Computed values

TaWIr3Co3 (space group Amm2), at 20 GPa
functional: hybrid DFT (HSE06)
density of states within about 0.2 eV of the Fermi energy: 0.138 states/eV per atom
spin polarization ratio near the Fermi energy: 34.49 %
maximum spin magnetic moment on a single atom: 1.686 μ_B

rhombohedral perovskite BiAlO<sub>3</sub>, -1.2% axial strain in the [11-20] direction
functional: hybrid DFT (HSE06)
m<sub>e</sub>*: 0.35 mₑ

Sb<sub>4</sub>Te<sub>3</sub> (space group R-3m), +2.4% axial strain in the [0001] direction
functional: SCAN+rVV10
volume per atom: 31.7 Å³ per atom
experiment: unstrained Sb4Te3 (R-3m): volume = 31.50 Å³/atom (293 K, diffraction)

RbCr<sub>5</sub>S<sub>8</sub> (space group C2/m), biaxial ε<sub>∥</sub> = +1.5%, (001) plane
functional: PET-OMat-S (machine-learned potential)
energy relative to the unstrained structure: 3.390 meV atom⁻¹
average in-plane normal stress (+ tensile, − compressive): 1.857 GPa